Calculated properties

PBE run on Pb5S2SeTe2 [I4mm] finished: cell parameter a = 4.437 angstrom, lattice parameter c = 32.36 angstrom, density ρ = 7.476 g/cm^3, ⟨dNN⟩ = 2.949 angstrom
PBE run on cesium rubidium chloride Cs3RbCl4 [No. 65], uniaxial strain ∥ [010]: +1% finished: cell parameter a = 8.290 angstrom, cell length b = 16.76 angstrom, lattice parameter c = 4.141 angstrom, density ρ = 3.614 g/cm^3, ⟨dNN⟩ = 3.566 angstrom, shortest Cl–neighbor distance in the first coordination shell = 3.546 angstrom
PBEsol run on Cu6Ir3Pt intermetallic [No. 187], (0001) in-plane biaxial strain of +1.2% finished: cell parameter a = 2.680 angstrom, lattice parameter c = 20.98 angstrom, density ρ = 14.68 g/cm^3, ⟨dNN⟩ = 2.561 angstrom, shortest Cu–neighbor distance in the first coordination shell = 2.509 angstrom, longest Cu bond length in the first coordination shell = 2.680 angstrom
PBEsol run on Cd2Hg2SeSTe2 [No. 25], (010) in-plane biaxial strain of -1.5% finished: cell parameter a = 4.350 angstrom, cell length b = 8.991 angstrom, lattice parameter c = 6.114 angstrom, density ρ = 6.890 g/cm^3, ⟨dNN⟩ = 2.629 angstrom, shortest Se–neighbor distance in the first coordination shell = 2.630 angstrom
PBEsol run on lithium lanthanum titanium oxide Li2La2Ti3O10 [No. 139], (110) in-plane biaxial strain of +1.5% finished: cell parameter a = 3.848 angstrom, lattice parameter c = 26.64 angstrom, density ρ = 5.014 g/cm^3, ⟨dNN⟩ = 1.985 angstrom, shortest La–neighbor distance in the first coordination shell = 2.519 angstrom, longest La bond length in the first coordination shell = 2.882 angstrom; vs experiment: unstrained Li2La2Ti3O10 (I4/mmm): a = 3.83, c = 26.56 Å (powder X-ray diffraction)
PBEsol run on RuNi3Si8 [Cmmm], +1% biaxial strain in the (001) plane finished: cell parameter a = 7.816 angstrom, cell length b = 10.97 angstrom, lattice parameter c = 3.805 angstrom, density ρ = 5.107 g/cm^3, ⟨dNN⟩ = 2.350 angstrom, shortest Ru–neighbor distance in the first coordination shell = 2.392 angstrom
PBEsol run on Pt7PdGeSi7 [No. 6], (001) in-plane biaxial strain of +1% finished: cell parameter a = 5.656 angstrom, cell length b = 3.629 angstrom, lattice parameter c = 11.82 angstrom, density ρ = 11.92 g/cm^3, ⟨dNN⟩ = 2.430 angstrom, shortest Si–neighbor distance in the first coordination shell = 2.406 angstrom
PBE+U run on Eu2Co12Si7 [P-6] finished: cell parameter a = 9.189 angstrom, lattice parameter c = 3.698 angstrom
r2SCAN run on zinc tin oxide ZnSnO2 [No. 6], pressure: 8 GPa finished: cell parameter a = 4.617 angstrom, cell length b = 3.209 angstrom, lattice parameter c = 10.82 angstrom, density ρ = 6.732 g/cm^3, ⟨dNN⟩ = 2.041 angstrom, shortest Sn–neighbor distance in the first coordination shell = 2.062 angstrom
PBE run on Pd2GeSi [No. 123], pressure: 8 GPa finished: cell parameter a = 2.977 angstrom, lattice parameter c = 6.551 angstrom, density ρ = 8.966 g/cm^3, ⟨dNN⟩ = 2.610 angstrom, avg. NN distance at the Pd site (13 neighbors) = 2.781 angstrom
PBE run on BaSrOS [No. 123] finished: cell parameter a = 4.089 angstrom, lattice parameter c = 6.138 angstrom, density ρ = 4.418 g/cm^3, ⟨dNN⟩ = 2.891 angstrom
PBE run on Cr3Mn7Al16 intermetallic [No. 160] finished: cell parameter a = 12.67 angstrom, lattice parameter c = 7.770 angstrom
PBEsol run on ZrSnSe4, sheet finished: cell parameter a = 3.708 angstrom, cell length b = 6.698 angstrom, ⟨dNN⟩ = 2.685 angstrom, height difference Δz between the highest and lowest atoms = 3.199 angstrom, shortest Se–neighbor distance in the first coordination shell = 2.674 angstrom, longest Se bond length in the first coordination shell = 2.779 angstrom
PBE+D3(BJ) run on HgPBr [No. 8], (001) in-plane biaxial strain of +0.75% finished: cell parameter a = 7.682 angstrom, cell length b = 4.415 angstrom, lattice parameter c = 5.731 angstrom, density ρ = 5.968 g/cm^3, ⟨dNN⟩ = 2.392 angstrom, shortest Hg–neighbor distance in the first coordination shell = 2.564 angstrom
PBE run on vanadium silicide VSi [No. 38] finished: cell parameter a = 3.884 angstrom, cell length b = 2.990 angstrom, lattice parameter c = 4.549 angstrom, density ρ = 4.967 g/cm^3, ⟨dNN⟩ = 2.531 angstrom, shortest Si–neighbor distance in the first coordination shell = 2.531 angstrom
PBE+D3(BJ) run on Hf2S3Se [No. 156] finished: cell parameter a = 3.628 angstrom, lattice parameter c = 11.68 angstrom, density ρ = 6.637 g/cm^3, ⟨dNN⟩ = 2.557 angstrom
r2SCAN run on MoRu intermetallic [No. 187], pressure: 5 GPa finished: cell parameter a = 2.737 angstrom, lattice parameter c = 4.403 angstrom, density ρ = 11.45 g/cm^3, ⟨dNN⟩ = 2.710 angstrom, shortest Ru–neighbor distance in the first coordination shell = 2.710 angstrom, longest Ru bond length in the first coordination shell = 2.737 angstrom
PBEsol run on TiWSn4 intermetallic [No. 43] finished: cell parameter a = 5.543 angstrom, cell length b = 9.555 angstrom, lattice parameter c = 18.86 angstrom, density ρ = 9.397 g/cm^3, ⟨dNN⟩ = 2.810 angstrom, shortest W–neighbor distance in the first coordination shell = 2.763 angstrom
PBEsol run on sodium magnesium arsenide NaMgAs [No. 129], (001) in-plane biaxial strain of -0.75% finished: cell parameter a = 4.349 angstrom, lattice parameter c = 7.161 angstrom, density ρ = 2.997 g/cm^3, ⟨dNN⟩ = 2.777 angstrom, shortest Na–neighbor distance in the first coordination shell = 2.972 angstrom, longest Na bond length in the first coordination shell = 3.623 angstrom; vs experiment: unstrained NaMgAs (P4/nmm): a = 4.422 Å
PBEsol run on cubic perovskite PbSnO3 [No. 221], pressure: 2 GPa finished: cell parameter a = 4.051 angstrom, density ρ = 9.343 g/cm^3, ⟨dNN⟩ = 2.193 angstrom, shortest Sn–neighbor distance in the first coordination shell = 2.025 angstrom, longest Sn bond length in the first coordination shell = 2.025 angstrom, volume change = -1.163 %; vs experiment: PbSnO3 (phase not stated) at ambient pressure: density = 8.1 g/cm³
PBEsol run on NiAuSn8 intermetallic [No. 21], (100) in-plane biaxial strain of +2.4% finished: cell parameter a = 6.307 angstrom, cell length b = 11.70 angstrom, lattice parameter c = 6.582 angstrom, density ρ = 8.240 g/cm^3, ⟨dNN⟩ = 2.732 angstrom, shortest Ni–neighbor distance in the first coordination shell = 2.695 angstrom
PBEsol run on SnSi6C7 [R3m] finished: cell parameter a = 3.149 angstrom, lattice parameter c = 54.29 angstrom, density ρ = 3.968 g/cm^3, ⟨dNN⟩ = 1.895 angstrom
PBEsol run on vanadium molybdenum silicide VMoSi [No. 189], pressure: 3 GPa finished: cell parameter a = 6.771 angstrom, lattice parameter c = 3.098 angstrom, density ρ = 7.088 g/cm^3, ⟨dNN⟩ = 2.480 angstrom
PBE run on ErCr2Fe10 intermetallic [No. 71] finished: cell parameter a = 4.659 angstrom, cell length b = 8.317 angstrom, lattice parameter c = 8.407 angstrom